{"formula": "tetragonal Cs2TaOF5", "sg": "I4mm, #107", "xc": "HLE17", "remark": "doubtful", "harmonic mean of the directional hole effective masses [m₀]": 5.471}
{"formula": "Sn4S3Se", "sg": "I4/mmm", "xc": "DFT (LDA)", "computed band-gap energy [eV]": 0.0, "measured": "SnS0.75Se0.25 (alloy, orthorhombic, Pnma): smallest direct gap = 1.2 eV (film, UV-Vis transmission)"}